Calculations on the neutral point defect V_O (site 1 of 2) in ordered Ge₀.₅Si₀.₅O₂ in C222₁ (24-atom supercell, elemental reference states) with PBE (remark: doubtful: it includes the strain energy of another functional's geometry) yield a formation enthalpy of 3.61 eV.

With PBE, we obtain for the (110) surface of SiSe2 in I-42d (8.0 Å film) an EA of 4.30 eV.

Calculations on palladium ditelluride in C2/m with PBEsol yield an electronic density of states near the Fermi level (within about 0.4 eV) of 0.471 states/eV per atom, a direction-averaged Drude plasma frequency of 5.717 eV and an orientation-averaged ρλ product of 12.76 10⁻¹⁶ Ω m². When PdTe2 (P-3m1) is measured, the plasma energy is 4.5 eV (in the basal plane, 10 K, infrared reflectivity).

Calculations on WC-type niobium(III) nitride(112̄0) surface (t_film = 10.3 Å) with r2SCAN+SOC yield an electronic density of states near the Fermi level (within about 0.2 eV) of 0.443 states/eV per atom.

With MACE-MPA-0 (machine-learned potential), we obtain for the neutral point defect S_Se (next to 3 W) in WHfS₂Se₂ in P3m1 (24-atom supercell, elemental reference states) (remark: doubtful: it includes the strain energy of another functional's geometry) a formation enthalpy of -0.16 eV.

Calculations on Pd₄Se(001) surface in P4̄2₁c (t_film = 11.3 Å) with r2SCAN yield an average nearest-neighbor distance of 2.457 Å, a distance between the top and bottom atomic planes of the slab of 9.857 Å and a separation of the closest pair of atoms of 2.424 Å.

Calculations on the point defect Se_As in Hg₂AsI in R3m (Se doping level: 25%) with PBEsol yield an electronic density of states near the Fermi level (within about 0.4 eV) of 0.202 states/eV per atom.

With PBEsol, we obtain for LiMoC₂(112̄0) surface in R3̄m (t_film = 4.6 Å) a vacuum work function of 4.77 eV.

With PBE, we obtain for Sc₆InGa₂N₉ in P3̄1m a V/N of 11.3 A^3/atom.

Calculations on germanium(IV) selenide(100) surface in Fdd2 (t_film = 6.9 Å) with revTPSS yield a valence band maximum below the vacuum level of 5.42 eV.

Calculations on an isolated sheet of GST-124 in R3m (1-layer-thick film) with LDA yield a cleavage energy of 0.33 J m-2.

With HSEsol, we obtain for CuPt-ordered In₀.₅Ga₀.₅As a calculated Eg (direct) of 0.381 eV. Measurements on In0.5Ga0.5As (alloy, F-43m) find a band gap of 0.72 eV (polycrystal, 300 K, direct, n = 5e16 to 2.5e18 cm-3, photoconductivity).

Calculations on ordered Mg₀.₅Zn₀.₅O in P4/mmm with PBEsol yield a V/N of 9.6 A^3/atom.

Calculations on ordered Hf₀.₅Ti₀.₅O₂(001) surface in P2/c (t_film = 10.2 Å) with PBEsol yield an EA of 4.08 eV.

Calculations on GeSi₃C₃Sn in P3m1 with PET-OMAD-S (machine-learned potential) yield a compression modulus of 138 GPa.

With GLLB-SC, we obtain for ordered WS₁.₅Se₀.₅ in P2/m a calculated Eg (direct) of 1.716 eV.